Simulation summary

revPBE+D3 predicts that KTP-type KTiO$_5$As (remark: of the electrons alone, at long wavelengths) has a refractive index of 1.95 and a birefringence of 0.139. Experiment gives KTiO5As (Pna21) a size of the birefringence of 0.0863 (at 1064 nm). r2SCAN0 gives β-GaS (remark: of the electrons alone, at long wavelengths) a refractive index of 2.27 and a birefringence of 0.384. When it is measured, the refractive index is 2.715 (at 633 nm). B3LYP gives α-SnS (remark: of the electrons alone, at long wavelengths) a refractive index of 2.61 and a birefringence of 0.326. Experiment gives SnS (Pnma) a refractive index of 3.6 (single crystal, doped, infrared reflectivity). r²SCAN predicts that AlNdO$_3$ (space group R-3c) (remark: of the electrons alone, at long wavelengths) has a refractive index of 2.06 and a birefringence of 0.0278.